Simulation summary

In experiments on Bi (R-3m), the volume is 35.39 Å³/atom (diffraction).
Task: estimate the PET-OMAD-S (machine-learned potential) result for rhombohedral Bi (space group R-3m).
Answer: volume 34.4 Å³/atom

Task: estimate the DFT-PBE result for tungsten vanadium molybdenum silicide (W₂VMoSi₈) (space group P1̄, #2).
Answer: volume 13.5 Å³/atom

Q: What does MACE-MPA-0 (machine-learned potential) give for Au4CuAgSn6 (space group P3m1)?
A: The volume is 23.2 Å³/atom.

Q: What does DFT (LDA) give for yttrium scandium aluminum nitride (YSc₃AlN₅) (space group Cm, #8)?
A: The volume is 10.9 Å³/atom.

Q: What does PET-OMAD-S+D3(BJ) (machine-learned potential) give for Sc2InY3Al6N12 (space group P31m)?
A: The volume is 13.0 Å³/atom.

Q: What does DFT (LDA) give for KYAl₈ intermetallic (space group C2/m, #12)?
A: The volume is 20.2 Å³/atom.

As measured, ScCu (Pm-3m) has a volume of 17.26 Å³/atom (diffraction).
Q: What does DFT-PBE give for B2 ScCu (space group Pm3̄m, #221)?
A: The volume is 17.3 Å³/atom.

Measurements on Ge (Fd-3m) find a volume of 22.64 Å³/atom (298 K, diffraction).
Q: What does RPBE give for diamond-cubic Ge (space group Fd3̄m, #227)?
A: The volume is 24.8 Å³/atom.

Task: estimate the DFT-PBEsol result for TiMo3N2 (space group Imm2).
Answer: volume 11.7 Å³/atom

Q: What does MACE-MPA-0 (machine-learned potential) give for hafnium titanium oxide (HfTiO₄) (space group I4̄m2, #119)?
A: The volume is 13.0 Å³/atom.

Q: What does MACE-MPA-0 (machine-learned potential) give for Al₂InNP₂ (space group Pm, #6)?
A: The volume is 18.4 Å³/atom.

Experimentally, CdCr2Se4 (Fd-3m) has a volume of 22.07 Å³/atom (diffraction).
Q: What does DFT-PBEsol give for CdCr₂Se₄ spinel?
A: The volume is 21.8 Å³/atom.

Task: estimate the MACE-MPA-0 (machine-learned potential) result for TiNbRu2 (space group P4/mmm).
Answer: volume 15.3 Å³/atom

Task: estimate the SevenNet-l3i5 (machine-learned potential) result for HfZrCN (space group P3m1, #156).
Answer: volume 12.6 Å³/atom

Q: What does DFT-PBEsol give for HfFePb intermetallic (space group P6̄2m, #189)?
A: The volume is 18.4 Å³/atom.

Q: What does PET-MAD-S 1.6 (machine-learned potential) give for Hg₃S₂Te (space group P3m1, #156)?
A: The volume is 29.1 Å³/atom.